Benchmark for Tm2S3 (R-3c)

Volume: calculated: HSE06 24.17 Å³/atom; PBE 24.47 Å³/atom; r2SCAN 24.14 Å³/atom | experiment: 24.11 Å³/atom (diffraction)